First-principles data

## Sc3O (space group P63/mcm)
HSE06 results
density of states within about 0.2 eV of the Fermi level: 0.602 states/eV per atom
shear modulus (Hill average): 57.70 GPa
Young's modulus (Hill average): 142.0 GPa
elastic constant C11: 156.8 GPa
elastic constant C12: 68.07 GPa
elastic constant C13: 32.70 GPa

## cubic V-Re-Fe compound VReFe$_4$ (space group F-43m), +1% biaxial strain parallel to (001)
GGA-PBEsol results
density of states within about 0.2 eV of the Fermi level: 1.382 states/eV per atom
spin polarisation near the Fermi level: 19.23 %
largest spin moment on one atom: 1.033 μB
magnetocrystalline anisotropy (positive for an easy axis): -0.020 meV/atom
magnetocrystalline anisotropy per volume (positive for an easy axis): -0.284 MJ/m³
orbital moment of the most magnetic element: 0.035 μB

## trigonal La-Li-Cu-Ni compound LaLiCu$_2$Ni$_2$ (space group P-3m1)
LDA results
density of states within about 0.2 eV of the Fermi level: 0.542 states/eV per atom

## 2H-NbS$_2$ (space group P6$_3$/mmc), +1.5% biaxial strain parallel to (0001)
LDA results
density of states within about 0.2 eV of the Fermi level: 0.967 states/eV per atom

## cubic Nb-Pt compound NbPt$_3$ (space group Pm-3m), [001] axis strained uniaxially by -0.75%
AM05 results
density of states within about 0.2 eV of the Fermi level: 1.384 states/eV per atom
mean Fermi velocity: 2.470 10⁵ m/s

## tetragonal Mg-Zr-Ag compound Mg$_4$ZrAg$_5$ (space group P4/mmm), -0.5% biaxial strain parallel to (110)
GGA-PBEsol results
density of states within about 0.2 eV of the Fermi level: 0.471 states/eV per atom
energy relative to the unstrained cell: 0.503 meV/atom
mean in-plane stress, positive in tension: -0.786 GPa

## monoclinic WSn$_2$S$_3$Te$_2$Se (space group Cm)
r2SCAN+rVV10 results
density of states within about 0.2 eV of the Fermi level: 0.515 states/eV per atom

## trigonal Ru-Ni-Cu compound Ru$_3$Ni$_2$Cu (space group P3m1)
SCAN results
density of states within about 0.2 eV of the Fermi level: 0.983 states/eV per atom

## rhombohedral In$_3$Ga$_2$AsSb$_4$ (space group R3m), +1% biaxial strain parallel to (0001)
r²SCAN results
density of states within about 0.2 eV of the Fermi level: 0.030 states/eV per atom
energy relative to the unstrained cell: 1.946 meV/atom
mean in-plane stress, positive in tension: 1.008 GPa

## AlB2-type CrB$_2$, under biaxial strain of +2% in the (0001) plane, other dimensions fixed
HSEsol results
density of states within about 0.2 eV of the Fermi level: 0.176 states/eV per atom
spin polarisation near the Fermi level: 9.01 %
largest spin moment on one atom: 2.437 μB
expt.: unstrained CrB2 (hexagonal C32 (AlB2-type), P6/mmm): ordered moment = 0.5 μB (single crystal, for Cr, neutron scattering)

## hexagonal titanium molybdenum nitride (TiMoN$_2$) (space group P6$_3$/mmc), [1-100], [0001] shear strain component = +1.5%
vdW-DF-cx results
density of states within about 0.2 eV of the Fermi level: 0.433 states/eV per atom

## tetragonal Au-Ag-Ga compound Au$_2$Ag$_2$Ga (space group P4/mbm)
PBEsol+SOC results
density of states within about 0.2 eV of the Fermi level: 0.331 states/eV per atom